{"formula": "bcc Fe", "sg": "Im-3m", "xc": "DFT (PBEsol)", "average volume per atom [Å³/atom]": 11.0, "measured": "volume = 11.70 Å³/atom (8 K, diffraction)"}
{"formula": "Pb2GaVO6", "sg": "P4/mmm", "xc": "PET-OMat-S (machine-learned potential)", "Hill shear modulus [GPa]": 76.27, "Hill-averaged Young's modulus [GPa]": 196.1, "elastic constant C11 [GPa]": 245.5, "elastic constant C12 [GPa]": 118.4, "elastic constant C13 [GPa]": 110.6, "elastic constant C33 [GPa]": 208.3}
{"formula": "Sr2GaNbO6", "sg": "Fm-3m", "xc": "DFT (PBEsol)", "average volume per atom [Å³/atom]": 12.2}
{"formula": "MoReS4", "case": "freestanding sheet, biaxial strain ε∥ = -1.6%", "xc": "DFT (PBE)", "N(E) within ~0.2 eV of EF [states/eV per atom]": 0.497, "energy difference ΔE with respect to the unstrained lattice [meV/atom]": 4.797, "mean in-plane 2D stress (positive = tensile) [N/m]": -1.822}
{"formula": "wurtzite BP", "xc": "DFT-LDA", "elastic constant C33 [GPa]": 478.8, "elastic constant C44 [GPa]": 137.2}
{"formula": "TiMoN", "sg": "I4_1md, no. 109", "xc": "SevenNet-l3i5 (machine-learned potential)", "average volume per atom [Å³/atom]": 12.2}
{"formula": "Ta4VCN4", "sg": "Cm, no. 8", "xc": "DFT (r2SCAN)", "average volume per atom [Å³/atom]": 10.6}
{"formula": "Rb2Fe3O4", "sg": "C2/c, no. 15", "xc": "DFT (r2SCAN)", "calculated E_CBM − E_VBM over the mesh k-points only (may exceed the true Eg, taken as 0 if below 0.1 eV) [eV]": 0.00}
{"formula": "ZrNb3O8", "sg": "Pmm2, no. 25", "xc": "rSCAN", "remark": "doubtful: it includes the strain energy of another functional's geometry", "heat of formation [eV atom⁻¹]": -2.74}
{"formula": "ZrO2", "sg": "Pnma, no. 62", "xc": "DFT-LDA", "remark": "doubtful: it includes the strain energy of another functional's geometry", "energy per atom referenced to the C2/m structure [meV/atom]": 156.4}
{"formula": "TaMoGeSi3", "sg": "Amm2", "case": "-1.5% biaxial strain in the (001) plane", "xc": "DFT (PBEsol)", "first-shell Mo bond distance (max.) [Å]": 2.704, "out-of-plane strain normal to (001) [%]": 0.691}
{"formula": "SnGeSi2O8", "sg": "Imm2, no. 44", "xc": "r2SCAN+D3(BJ)", "calculated band gap [eV]": 3.35}
{"formula": "InGa3AlP5", "sg": "R3m, no. 160", "xc": "DFT (r2SCAN)", "hole effective mass (harmonic mean over directions) [m_0]": 0.309}
{"formula": "Hf2MoCN2", "sg": "P3m1, no. 156", "case": "(0001) plane strained biaxially by -1.5%, remaining dimensions unchanged", "xc": "revPBE", "N(E) within ~0.2 eV of EF [states/eV per atom]": 0.342}
{"formula": "CuAu-type InGaAs2", "xc": "DFT-LDA", "remark": "doubtful", "Debye temperature from elastic wave velocities [K]": 277.0}
{"formula": "TiSiC2", "sg": "P3m1, no. 156", "case": "(0001) plane strained biaxially by +2%, remaining dimensions unchanged", "xc": "DFT-LDA", "remark": "doubtful", "mean electronic dielectric constant ε∞": 12.87, "directionally averaged long-wavelength refractive index": 3.587}
{"formula": "SnC8Si", "sg": "P1, no. 1", "xc": "DFT (PBEsol)", "N(E) within ~0.4 eV of EF [states/eV per atom]": 0.074}
{"formula": "hexagonal La2O2S", "sg": "P-3m1, no. 164", "case": "(10-10) plane strained biaxially by +2.4%, remaining dimensions unchanged", "xc": "DFT (PBEsol)", "frequency of the lowest Γ-point optical mode (negative values denote imaginary frequencies) [cm⁻¹]": 95.96, "mean electronic dielectric constant ε∞": 5.310, "directionally averaged long-wavelength refractive index": 2.304, "measured": "unstrained La2O2S (P-3m1): electronic permittivity = 4.67, refractive index = 2.21"}
{"formula": "Hf2Ta2TiSe10", "sg": "P3m1, no. 156", "xc": "rev-vdW-DF2", "average volume per atom [Å³/atom]": 22.9}
{"formula": "HfSnSi2O8", "sg": "Immm", "xc": "DFT (PBE)", "ρ [g/cm³]": 6.476, "average nearest-neighbor distance ⟨dNN⟩ [Å]": 1.855, "unit-cell parameter a [Å]": 5.930, "b-axis lattice constant [Å]": 6.376, "lattice constant c [Å]": 6.530, "average Hf-site bond length (6 nearest neighbors) [Å]": 2.062}
{"formula": "hexagonal GaS", "xc": "PBEsol+D3(BJ)", "average volume per atom [Å³/atom]": 20.6, "measured": "volume = 21.57 Å³/atom (diffraction)"}
{"formula": "KScTi2O6", "sg": "P4/mmm", "xc": "DFT (PBE)", "elastic constant C44 [GPa]": -0.68}
{"formula": "Ta4N5", "sg": "I4/m, no. 87", "case": "-2% isotropic strain within the (110) plane", "xc": "DFT (PBEsol)", "average volume per atom [Å³/atom]": 10.7}
{"formula": "PdAuBi8", "sg": "C222, no. 21", "case": "in the PdAuSn8 lattice", "xc": "DFT (r2SCAN)", "N(E) within ~0.2 eV of EF [states/eV per atom]": 0.506}
{"formula": "FeB-type HfSi", "case": "+1% strain along [100], no Poisson relaxation", "xc": "DFT (PBE)", "N(E) within ~0.2 eV of EF [states/eV per atom]": 0.227, "energy difference ΔE with respect to the unstrained lattice [meV/atom]": 1.242, "σ_uniaxial (tensile > 0) [GPa]": 2.353}
{"formula": "BaCa3", "sg": "Fm-3m, no. 225", "xc": "DFT (PBEsol)", "Hill shear modulus [GPa]": 8.65, "Hill-averaged Young's modulus [GPa]": 21.84, "elastic constant C11 [GPa]": 20.01, "elastic constant C12 [GPa]": 13.05, "elastic constant C44 [GPa]": 15.63, "ν (Hill average)": 0.263}
{"formula": "Mg2ZnO3", "sg": "P-3m1, no. 164", "xc": "DFT (PBE)", "me* [m_0]": 0.33}
{"formula": "Sn5Ge11", "sg": "Pmm2, no. 25", "case": "(010) plane strained biaxially by +1.5%, remaining dimensions unchanged", "xc": "DFT (PBEsol)", "N(E) within ~0.4 eV of EF [states/eV per atom]": 0.085, "energy difference ΔE with respect to the unstrained lattice [meV/atom]": 4.994, "avg. in-plane stress (+ = tension) [GPa]": 1.924}
{"formula": "AgNiAsBr", "sg": "R3m, no. 160", "case": "at 6 GPa", "xc": "DFT (PBE)", "N(E) within ~0.2 eV of EF [states/eV per atom]": 0.602, "average Fermi velocity [10⁵ m/s]": 3.512}
{"formula": "rutile SnO2", "sg": "P4_2/mnm, no. 136", "case": "+2% isotropic strain within the (001) plane", "xc": "GW (G0W0@PBE)", "calculated band gap [eV]": 2.27, "measured": "unstrained SnO2 (rutile, P42/mnm): band gap = 3.7 eV (0 K)"}
{"formula": "WMo", "sg": "Cmmm, no. 65", "xc": "PW91", "N(E) within ~0.2 eV of EF [states/eV per atom]": 0.539, "average Fermi velocity [10⁵ m/s]": 7.604}
{"formula": "Hf4S7Se", "sg": "P3m1", "case": "-2.25% biaxial strain in the (0001) plane", "xc": "PBE+D3(BJ)", "me* [m_0]": 0.41}